| crystal | space group | system | theory | remark | highest optical phonon frequency at Γ [cm-1] | measured |
|---|---|---|---|---|---|---|
| indium(III) antimonide | - | uniaxial strain ∥ [110]: +1.2% | DFT (LDA) | without LO-TO splitting | 178 | unstrained InSb (zinc blende, F-43m): highest zone-centre phonon 180 cm⁻¹ (Raman spectroscopy) |
| tantalum monoboride | #63 | - | hybrid DFT (HSE06) | without LO-TO splitting | 604 | - |
| tin lead telluride (SnPb5Te6) | #162 | - | DFT (LDA) | without LO-TO splitting | 112 | - |
| YNi2GeAs | I4mm | on the lattice of YNi2GeP | DFT-PBEsol | without LO-TO splitting | 303 | - |
| AlSiCN | #156 | - | DFT (LDA) | without LO-TO splitting | 806 | - |
| Ba2GeO4 | I4/mmm | - | DFT-PBEsol | without LO-TO splitting | 520 | - |
| HfTiZnGa | I-4m2 | - | hybrid DFT (HSE06) | without LO-TO splitting | 243 | - |
| chalcopyrite copper aluminum sulfide | - | - | hybrid DFT (HSE06) | without LO-TO splitting | 443 | highest zone-centre phonon 446 cm⁻¹ (single crystal, 300 K, Raman scattering) |
| Y2Ag2Ga intermetallic | #65 | - | DFT (r2SCAN) | without LO-TO splitting | 178 | - |
| Mg6La4CuAg intermetallic | #42 | - | DFT-PBEsol | without LO-TO splitting | 262 | - |
| 1T-platinum(IV) sulfide | #164 | - | rev-vdW-DF2 | without LO-TO splitting | 333 | PtS2 (P-3m1): highest zone-centre phonon 343 cm⁻¹ (film, Raman) |
| 10H-zinc(II) sulfide | - | +0.75% biaxial strain parallel to (11-20) | DFT (r2SCAN) | without LO-TO splitting | 338 | unstrained ZnS (F-43m): highest zone-centre phonon 276.9 cm⁻¹ (inelastic neutron scattering at room temperature) |
| Al5InAs3P3 | #156 | - | PET-OMAD-S (machine-learned potential) | without LO-TO splitting | 445 | - |
| Ta10VCr intermetallic | #12 | - | DFT-PBEsol | without LO-TO splitting | 220 | - |
| radium lanthanum ruthenium oxide (Ra2LaRuO6) | #225 | - | DFT-PBEsol | not the ground state; without LO-TO splitting | 734 | - |
| BiCa4Te2Br | #139 | pressurized to 1 GPa | DFT (LDA) | without LO-TO splitting | 197 | - |
| pyrochlore Lu2V2O7 | Fd-3m | -1.2% uniaxial strain along [110] | DFT (r2SCAN) | without LO-TO splitting | 764 | - |
| lanthanum copper germanide (LaCu2Ge2) | #139 | - | MACE-MPA-0 (machine-learned potential) | without LO-TO splitting | 202 | - |
| NaCl-type tin(II) selenide | - | uniaxial strain ∥ [110]: +1.2% | PET-OMAD-S (machine-learned potential) | without LO-TO splitting | 33 | - |
| ZnSnSe | P3m1 | on the lattice of HgSnSe | hybrid DFT (HSE06) | without LO-TO splitting | 144 | - |
| BiLi4RbCsSb | #25 | - | PET-OMat-S (machine-learned potential) | without LO-TO splitting | 370 | - |
| sinoite (disilicon dinitride oxide) | - | - | DFT (r2SCAN) | without LO-TO splitting | 1087 | - |
| YNi2Zn3 intermetallic | #191 | - | SevenNet-l3i5 (machine-learned potential) | without LO-TO splitting | 282 | - |
| TlHI2 | C2/c | - | r²SCAN+rVV10 | without LO-TO splitting | 751 | - |